First-principles data

OFR2 gives YNi2Si2 (space group I4/mmm) (-2% biaxial strain in the (110) plane) a volume of 14 Å³ per atom. As measured, unstrained YNi2Si2 (I4/mmm) has a volume of 14.97 Å³/atom (diffraction).
HSE06 predicts that Al₂In₃Sb₅ (space group R3m, #160) has a formation energy of -0.2 eV per atom.
LDA predicts that CdRhNiIn (space group F-43m) has a density of states within about 0.2 eV of the Fermi level of 0.589 states/eV per atom and a mean Fermi velocity of 4.717 10⁵ m/s.
DD-RSH-CAM gives Ra₃SrTe₄ (space group Cmmm, #65) a theoretical smallest direct gap of 2.995 eV.
PBEsol predicts that Ag₂BaSi₂ (space group I4/mmm, #139) (remark: without LO-TO splitting) has a highest zone-center phonon frequency of 348 cm⁻¹.
PET-OMat-S (machine-learned potential) predicts that CNVW (space group P3m1, #156) (remark: without LO-TO splitting) has a highest zone-center phonon frequency of 713 cm⁻¹.
rVV10 predicts that Nb₂Se (space group P4/nmm, #129) has a volume of 20 Å³ per atom. Experimentally, Nb2Se (C2/m) has a volume of 18.51 Å³/atom (diffraction).
PBEsol predicts that AlCu₂InSe₄ (space group I4̄, #82) (ε_biax = +1.5% in the (001) plane) has a volume of 23 Å³ per atom.
MACE-MPA-0 (machine-learned potential) gives Pb₃Rh₂Sn (space group Pn3̄m, #224) a transverse speed of sound in a polycrystal of 1.435 km/s and an elastic Debye temperature of 165.9 K.
HSE06 predicts that PdY (space group Cmcm, #63) (under uniaxial strain of -1.2% in the [010] direction) has a theoretical band gap of 0.0 eV.
rVV10 gives AlBiS₆Sb₂ (space group R3m, #160) a formation energy of -0.5 eV per atom.
BLYP predicts that MoWSi2C4 (space group P3m1) has a density of states within about 0.2 eV of the Fermi level of 0.492 states/eV per atom.
evGW0@r²SCAN gives Y5InN6 (space group P2/m) (+2.4% biaxial strain in the (010) plane, other dimensions held) a theoretical smallest direct gap of 1.258 eV.
MS-B86bl predicts that MoPd₂Ta (space group Cmmm, #65) has a formation energy of -0.2 eV per atom.
r²SCAN gives MoNiRuW (space group P1̄, #2) a density of states within about 0.4 eV of the Fermi level of 0.596 states/eV per atom.
LDA gives Au₂HfRh (space group P4/mmm, #123) a density of states within about 0.2 eV of the Fermi level of 0.841 states/eV per atom and a mean Fermi velocity of 2.697 10⁵ m/s.